K5Tl(CO3)Se3 (P-1): theory against experiment

Volume: calculated: DFT (r2SCAN) 24.1 Å³/atom | experiment: 23.50 Å³/atom (100 K, diffraction)